Computed values

1. Sc4TeSe5 (space group C2): HSE06 D_calc 4.624 g cm⁻³, mean NN distance 2.689 Å, length of lattice vector a 11.85 Å, b 6.835 Å, cell parameter along the c axis 7.460 Å, lattice angle β of the conventional cell 123.4 deg
2. ScAlN2 (space group I4_1/amd): r2SCAN computed bandgap 1.35 eV
3. InGa3As4 (space group I-42m): r2SCAN V/N 24.1 Å³/atom
4. MnP-type PtGe: r2SCAN V/N 16.4 Å³/atom; vs measured: volume = 16.14 Å³/atom (diffraction)
5. Mg3SSe2 (space group Immm), at 5 GPa: HSE06+BSE index of refraction at 589 nm (excitons included) 2.647
6. GaAl2P3 (space group Imm2), at 8 GPa: r2SCAN V/N 18.9 Å³/atom
7. Al3GaGeSb2Te (space group Cm): WC (remark: doubtful: it includes the strain energy of another functional's geometry) enthalpy of formation -0.15 eV/atom
8. SnSi3 (space group Pmmn), -4.5% uniaxial strain along [010], other dimensions held: HSE06 computed bandgap 0.71 eV